DFT results

| Compound | Space group | System | Theory | Remark | Computed lowest direct band-gap energy E_dir [eV] | measured |
|---|---|---|---|---|---|---|
| Bi₄O₃S₃ | P2/m, monoclinic | lattice fixed to that of Y₄O₃S₃ | DFT-PBEsol | doubtful: the gap is so narrow that the bands may be crossed or inverted | 0.314 | - |
| Zn2SnO4 | Pbam | +1% biaxial strain in the (001) plane | DFT-PBEsol | - | 1.175 | - |
| MgZn₅O₆ | P3m1, trigonal | - | HSE06@PBE | - | 2.818 | - |
| Ga₂AlAs₃ | P3m1, trigonal | ε_biax = +1.5% in the (0001) plane | GW (G0W0 from PBE) | - | 1.096 | - |
| BiSb₃S₆ | - | two-dimensional crystal, -0.8% in-plane biaxial strain | DFT-HSE06 | - | 1.472 | - |
| InGaO₃ | R3̄, rhombohedral | [112̄0] axis strained by -4.5%, remaining dimensions unchanged | vdW-DF2 | - | 1.806 | unstrained InGaO3 (β-Ga2O3 type, C2/m): band gap 3.3 eV (approximate) |
| tetragonal BaTiO₃ | P4mm, tetragonal | ε_biax = +0.75% in the (100) plane | GW (G0W0 from PBE) | - | 3.722 | unstrained BaTiO3 (tetragonal, P4mm): smallest direct gap 3.05 eV (single crystal, 298 K, from k^2 extrapolation, optical absorption edge) |
| Ga4TeSe2S | Cm | +2.4% biaxial strain in the (001) plane | rev-vdW-DF2 | - | 0.785 | - |
| SnSi₂Se₆ | C2, monoclinic | - | DFT-PBE | - | 0.909 | - |
| Fe2P-type BaCl₂ | - | -1% [112̄0] uniaxial strain | HSE06@PBE | - | 5.842 | - |
| GaAl2N3 | Cm | +3% uniaxial strain along [100], other dimensions held | DFT-PBE | - | 2.834 | GaAl2N3 (alloy, P63mc): band gap 4.87 eV (film, optical transmittance and reflectance) |
| LiNb2AgO6 | R32 | - | SCAN | - | 1.608 | - |
| SrCuSb | P6₃/mmc, hexagonal | ε_biax = +3% in the (0001) plane | vdW-DF2 | doubtful: the gap is so narrow that the bands may be crossed or inverted | 0.056 | - |
| PbSnS₂ | R3̄m, rhombohedral | lattice fixed to that of PbSnSe₂ | PBE0 | - | 1.402 | - |
| ordered W₀.₅Mo₀.₅S₁.₅Se₀.₅ | P3m1, trigonal | ε_biax = +0.8% in the (0001) plane | PBEsol0 | - | 2.222 | - |
| ordered Rb₀.₇₅Cs₀.₂₅Cl₀.₇₅I₀.₂₅ | Pm3̄m, cubic | [110] axis strained by +2%, remaining dimensions unchanged | HSE06@PBE | - | 5.335 | - |